DFT results

AM05 gives As$_2$MgO$_6$ (P-31m) (-2.4% uniaxial deformation along [11-20]) (remark: without LO-TO splitting) a highest zone-center phonon of 743 cm⁻¹. rev-vdW-DF2 gives Ti$_3$Cu intermetallic (I4/mmm) a volume of 15.3 Å³ per atom. In experiments on Ti3Cu (P4/mmm), the volume is 15.53 Å³/atom (diffraction). HSE03 predicts that Nb$_6$RuAu intermetallic (Pm-3) has a bulk modulus of 217 GPa. r2SCAN+SOC predicts that AlAsInSb (R3m) (remark: doubtful: it includes the strain energy of another functional's geometry) has a formation energy of -0.31 eV per atom. HSE06+D3 gives BrIPb (R-3m) (remark: without LO-TO splitting) a highest zone-center phonon of 132 cm⁻¹. PBEsol predicts that MgTe (F-43m) (+2% uniaxial strain along [110]) (remark: without LO-TO splitting) has a highest zone-center phonon of 238 cm⁻¹. In the lab, unstrained MgTe (phase not stated) shows a zone-centre TO phonon of 235 cm⁻¹ (300 K, Raman spectroscopy). MACE-MPA-0+D3(BJ) (machine-learned potential) gives As$_2$Ba$_3$In$_2$P$_2$ (C2) a formation energy of -0.82 eV per atom. vdW-DF-cx predicts that Ga3Ge (Fm-3m) (remark: doubtful: the k-mesh, or the interpolation on it, may be too coarse) has a density of states within about 0.2 eV of the Fermi level of 0.342 states/eV per atom and a mean Fermi velocity of 13.19 10⁵ m/s. rev-vdW-DF2 predicts that beta-GaS (P6$_3$/mmc) (initial structure: P63/mmc) has a lowest optical phonon at the zone centre (negative if imaginary) of 24.07 cm⁻¹, a mean lattice thermal conductivity at 300 K of 20.61 W/(m K), a lattice thermal conductivity across the c axis at 300 K of 30.00 W/(m K) and a mean lattice thermal conductivity at 300 K with a single isotope of each element of 21.95 W/(m K). Experiment gives it a thermal conductivity of 10 W/(m K) (single crystal, in the basal plane, 295 K, steady-state heat flow). PBEsol predicts that the cesium sodium zinc phosphide CsNaZn$_2$P$_2$ (P4mm) has a volume of 23.6 Å³ per atom. r²SCAN predicts that Rh$_5$Cd intermetallic (P4/mmm) (-1.2% uniaxial deformation along [110]) has a lowest optical phonon at the zone centre (negative if imaginary) of 78.96 cm⁻¹. r²SCAN gives Ba$_2$Br$_2$MgS$_2$ (I4/mmm) ((100) biaxial strain, ε = +2%) a volume of 30.3 Å³ per atom. HSE06 predicts that LaNaNbO$_6$Sc (R3) has a formation energy of -3.12 eV per atom. LDA predicts that Al$_3$CuP$_2$Se$_2$ (P-4m2) has a hole mass (harmonic mean over directions) of 0.489 m_e, a shear modulus (Hill average) of 37.44 GPa, a Young's modulus (Hill average) of 97.95 GPa, an elastic constant C11 of 146.2 GPa and an elastic constant C12 of 42.30 GPa. HSE06+D3(BJ) predicts that B$_4$CCl$_6$O (R3m) (P = 1.5 GPa) has a calculated smallest direct gap of 5.315 eV. PBEsol gives the nickel copper arsenide NiCuAs (P4/nmm) a volume of 13.0 Å³ per atom. PBEsol gives CSi (P4$_2$/mnm) ((001) biaxial strain, ε = -0.8%) a calculated band gap of 1.92 eV. Experimentally, unstrained CSi (phase not stated) has a band gap of 3.0 eV (300 K, hexagonal polytype, c = 15.117 A). PBEsol predicts that SrRu2O6 (P-31m) (+1.6% biaxial strain in the (10-10) plane) (remark: without LO-TO splitting) has a highest zone-center phonon of 645 cm⁻¹. In the lab, unstrained SrRu2O6 (layered hexagonal, Ru honeycomb, P-31m) shows a highest zone-centre phonon of 632.5 cm⁻¹ (powder, 300 K, polarized Raman). r²SCAN gives NiPt$_5$Fe$_2$ intermetallic (I4/mmm) ((001) biaxial strain, ε = -1.2%) a volume of 14.0 Å³ per atom. PBEsol predicts that the sodium tantalum selenide Na$_3$TaSe$_4$ (I-42m) has a volume of 31.8 Å³ per atom. LDA gives Zn$_3$Sn intermetallic (R-3m) (remark: doubtful: it includes the strain energy of another functional's geometry) a formation energy of 0.16 eV per atom. MACE-MPA-0 (machine-learned potential) predicts that Hf$_2$Rh intermetallic (I4/mcm) has a volume of 19.5 Å³ per atom. GAM gives the lead aluminum tantalum oxide Pb$_2$AlTaO$_6$ (Fm-3m) a mean electronic relative permittivity of 6.133, a long-wavelength refractive index (mean over directions) of 2.477 and a birefringence (extraordinary less ordinary index) of 0.000. PBEsol predicts that the indium chloride InCl (Cmcm) ((001) plane strained biaxially by +1.5%, remaining dimensions unchanged) has an energy relative to the unstrained cell of 1.545 meV/atom and a mean in-plane stress, positive in tension of 0.567 GPa.